First-principles data

Within SevenNet-l3i5 (machine-learned potential), Al₂ScLuO₆ (P3m1) is found to have a formation energy from the elements of -3.11 eV per atom.
HfWCo (Fmmm) (+1.5% equibiaxial strain in (100), other strain components zero) was studied in PBEsol (remark: doubtful), where its E_strained − E_unstrained equals 10.85 meV atom⁻¹.
Within MACE-MPA-0 (machine-learned potential), CuAlCr₂S₆ (R3) is found to have a lowest zone-center optical phonon frequency (negative if imaginary) of 62.75 1/cm.
Li4VCr3O8 (C2) was studied in PBE+U, where its cell length a equals 10.32 Å, its cell length b equals 5.914 Å, its cell length c equals 5.132 Å and its cell angle beta (conventional cell) equals 109.2 °.
HfTiZr2S8 (C222) was studied in PBE, where its formation energy from the elements equals -1.36 eV per atom.
Within PBE, Ta₂WGe₆ (C222) (-4.5% uniaxial strain parallel to [100]) is found to have a longest W–neighbour distance in the first coordination sphere of 2.954 Å and a strain averaged over the two transverse directions of 1.004 %.
Within PBEsol, Cu3Al (Pmmn) (-3% biaxial strain in the (001) plane) is found to have a cell volume per atom of 11.6 A^3/atom.
Within PBEsol, MnCoPdNi (Pmm2) ((001) in-plane biaxial strain of +3%) is found to have a cell length a of 2.715 Å, a cell length b of 3.664 Å, a cell length c of 5.104 Å, a mass density of 9.126 g cm⁻³, a mean distance to the closest neighbouring atom of 2.447 Å and a shortest Mn–neighbor distance in the first coordination shell of 2.404 Å.
ordered Na₀.₅Li₀.₅S (P3m1) ((0001) in-plane biaxial strain of +1.5%) was studied in PBEsol, where its cell length a equals 4.288 Å, its cell length c equals 9.783 Å, its mass density equals 2.005 g cm⁻³, its mean distance to the closest neighbouring atom equals 2.462 Å, its shortest Li–neighbor distance in the first coordination shell equals 2.686 Å and its longest Li–neighbour distance in the first coordination sphere equals 2.781 Å.
Within PBE, Ge₂PdNiSi₄ (Pm) is found to have a cell volume per atom of 16.9 A^3/atom.
Within LDA, AlB₂N₃ (Cm) ((001) in-plane biaxial strain of +2.4%) is found to have a calculated minimum direct band gap of 3.140 eV.
CdZnSeTe (R3m) was studied in revPBE+D3(BJ), where its lowest zone-center optical phonon frequency (negative if imaginary) equals 33.57 1/cm.
Sn₂AsBr (Pmn2₁) was studied in rev-vdW-DF2, where its cell volume per atom equals 29.3 A^3/atom.
Within PET-OMat-S (machine-learned potential), ZrCoAuIn (P4mm) is found to have a cell volume per atom of 18.3 A^3/atom.
Within LDA, ordered Ta₁.₅Nb₀.₅O₅ (Pm) ((001) in-plane biaxial strain of -0.8%) is found to have a conduction-band effective mass of 0.49 m_e.
Within PBE, CoAu2Cu3 (P2/m) (-0.5% biaxial strain in the (001) plane) is found to have a net magnetic moment μ of 0.27 μ_B/atom.
SrHfO₃ (Pm3̄m) (in the unit cell of SrTiO₃) was studied in HSEsol, where its calculated minimum direct band gap equals 5.555 eV. Measurements on SrHfO3 (Pnma) find a band gap of 6.1 eV (film, spectroscopic ellipsometry).
Within PBEsol, In₄Al₂P₃As₃ (Pmm2) is found to have a hole effective mass (harmonic mean over directions) of 0.130 m_e, a VRH shear modulus G of 32.93 GPa and an E_Hill of 84.83 GPa.
CaF2 (Fm-3m) (-1% biaxial strain in the (001) plane) was studied in HSE06@PBE, where its calculated VBM–CBM gap equals 9.26 eV. Measurements on unstrained CaF2 (fluorite, Fm-3m) find a band gap of 12.0 eV.
Within GLLB-SC, PbCdS₂ (P3m1) (remark: doubtful) is found to have a hole effective mass (harmonic mean over directions) of 0.787 m_e.
K₂Sr₈Si₃S₅ (Fmm2) (pressurized to 1 GPa) was studied in SevenNet-l3i5 (machine-learned potential), where its cell volume per atom equals 28.8 A^3/atom.
A sheet of In2Ga4Se3S3 (+6% uniaxial strain along a shortest lattice vector, other dimensions held) was studied in PBEsol (remark: doubtful), where its ionization potential equals 5.88 eV.
TiSiO₄ (P3̄m1) (pressurized to 8 GPa) was studied in r²SCAN, where its cell length a equals 5.286 Å, its cell length c equals 9.408 Å, its mass density equals 2.041 g cm⁻³, its mean distance to the closest neighbouring atom equals 1.657 Å, its shortest Ti–neighbor distance in the first coordination shell equals 1.743 Å and its longest Ti–neighbour distance in the first coordination sphere equals 1.788 Å.
ZrCo₆Ge₄Si₂ (P6̄m2) was studied in TPSS (remark: doubtful: it includes the strain energy of another functional's geometry), where its formation energy from the elements equals -0.48 eV per atom.
Pt2Mo-type VNi₂ (Immm) was studied in SCAN, where its density of states within about 0.2 eV of the Fermi energy equals 0.813 states/eV per atom and its average v_F equals 3.624 10⁵ m/s.
Within SevenNet-l3i5 (machine-learned potential), LaMnSi₂ (Cmcm) is found to have a cell volume per atom of 18.6 A^3/atom. When it is measured, the volume is 18.86 Å³/atom (293 K, diffraction).
Within LAK, rutile SnO2 (P42/mnm) (-2.4% biaxial strain in the (110) plane) is found to have a cell volume per atom of 11.8 A^3/atom. Experiment gives unstrained SnO2 (P42/mnm) a volume of 11.92 Å³/atom (diffraction).
Within SevenNet-0 (machine-learned potential), Ba₃ZrTi₂O₉ (P4/mmm) ((100) in-plane biaxial strain of +3%) is found to have a cell volume per atom of 14.5 A^3/atom.
Mo₃ReS₈ (Imm2) (+1.5% uniaxial strain parallel to [100]) was studied in PBE+D3(BJ), where its cell length a equals 3.180 Å, its cell length b equals 24.01 Å, its cell length c equals 5.435 Å, its mass density equals 5.846 g cm⁻³, its mean distance to the closest neighbouring atom equals 2.391 Å and its shortest Mo–neighbor distance in the first coordination shell equals 2.396 Å.
ZnHgSTe (P3m1) was studied in Stillinger-Weber (force field), where its VRH shear modulus G equals 23.84 GPa, its E_Hill equals 63.71 GPa, its C11 equals 98.85 GPa, its C12 equals 51.11 GPa, its C13 equals 45.31 GPa and its C33 equals 102.2 GPa.
HgMnSeTe (P3m1) was studied in PBEsol, where its lowest zone-center optical phonon frequency (negative if imaginary) equals 27.39 1/cm.
Within LDA, YAlGe (Cmcm) is found to have a density of states within about 0.2 eV of the Fermi energy of 0.267 states/eV per atom.